Simulation summary

PBE predicts that TiHfS4 (P-3m1) has a calculated band gap of 0.16 eV.
r²SCAN predicts that FeNi2LiO4 (P-421m, tetragonal) has a net magnetic moment μ of 0.00 μB per atom.
PBEsol predicts that Y2K2S3O (Pm, monoclinic) has a hole effective mass (harmonic mean over directions) of 0.629 m_0.
vdW-DF-cx predicts that VScBr6 (P-31m, trigonal) has an average volume per atom of 28.9 Å^3/atom.
RPBE predicts that Be2Li2CTe (P4mm, tetragonal) has a calculated band gap of 0.00 eV.
PBEsol gives a 2D form of indium monosulfide (under an in-plane biaxial strain of -0.75%) an IP of 6.45 eV.
PBE gives a 2D form of WTaS4 a DOS near EF (about ±0.2 eV) of 0.409 states/eV per atom.
PBEsol gives SiNiGe (P63/mmc) an average volume per atom of 13.7 Å^3/atom.
LDA predicts that molybdenum monocarbide (P3m1, trigonal) has an average volume per atom of 11.4 Å^3/atom.
r2SCAN+rVV10 predicts that GeZnO2 (P4mm, tetragonal) has an E_f of -1.12 eV atom⁻¹.
In the lab, WSnO4 (Pnna) shows a bulk modulus of 73.6 GPa (synchrotron powder XRD in a diamond-anvil cell). MACE-MPA-0 (machine-learned potential) predicts that WSnO4 (P4/mmm) has an incompressibility of 265 GPa.
r²SCAN predicts that AlInNSb (R3m, rhombohedral) (+2% biaxial strain parallel to (0001)) has a DOS near EF (about ±0.2 eV) of 0.186 states/eV per atom.
PBEsol predicts that NbTa5 (P2/m, monoclinic) (under uniaxial strain of +2.4% in the [001] direction) has a DOS(EF) of 1.250 states/eV per atom, a ΔE vs. the undeformed cell of 5.611 meV/atom and a uniaxial tensile stress (negative in compression) of 4.315 GPa.
r²SCAN gives Mg3SbBi (P3m1, trigonal) an average volume per atom of 27.0 Å^3/atom.
Experiment gives TiCu2Cs2Se4 (P42/mcm) at ambient pressure a volume of 27.08 Å³/atom (153 K, diffraction). PBEsol gives TiCu2Cs2Se4 (P42/mcm, tetragonal) (P = 1 GPa) an average volume per atom of 25.7 Å^3/atom.
PBEsol gives Zn4S3Se (P3m1, trigonal) a lattice constant a of 3.835 Å, a c of 12.57 Å, a calculated density of 4.529 g/cm³ and a mean NN distance of 2.334 Å.
PBE gives C15 Au2Na (P = 10 GPa) (remark: doubtful) a DOS near EF (about ±0.2 eV) of 0.215 states/eV per atom.
PBE predicts that SnMg2SiN4 (I-4, tetragonal) (under uniaxial strain of +1.6% in the [001] direction) has a softest optical mode frequency at q = 0 (negative if unstable) of 221.2 cm-1, an average high-frequency dielectric constant of 5.314, a zero-frequency electronic refractive index (directional average) of 2.305 and a birefringence (ne − no) of 0.095.
PBEsol gives GeSi4C5 (I-4) (on the lattice of SnSi4C5) a mean NN distance of 1.931 Å and an average Ge-site bond length (4 nearest neighbors) of 2.011 Å.
In experiments on MnCdTe2 (alloy, F-43m), the band gap is 2.2 eV (293 K, optical absorption edge). r²SCAN gives MnCdTe2 (Pmn21, orthorhombic) (remark: not the ground state) a calculated band gap of 1.15 eV.
As measured, CaMoO4 (I41/a) has a volume of 12.99 Å³/atom (298 K, diffraction). PET-MAD-S 1.6 (machine-learned potential) gives scheelite-type CaMoO4 (I41/a) an average volume per atom of 13.0 Å^3/atom.
LDA predicts that InAgOS (P3m1, trigonal) has a calculated band gap of 0.00 eV.
PBEsol gives Mo2Fe (P-3m1, trigonal) (42% unlike-species pairs, P-3m1 ordering) a DOS near EF (about ±0.4 eV) of 0.900 states/eV per atom, a spin polarization near the Fermi level of 9.78 %, a largest local spin magnetic moment μ_spin of 2.092 Bohr magnetons and a relative energy vs. the P-3m1 ordering with 50% heteroatomic pairs of -8.189 meV/atom.
PBE gives Zn4TeSe3 (P-43m, cubic) (remark: without LO-TO splitting) a highest Γ-point phonon frequency of 196 cm-1.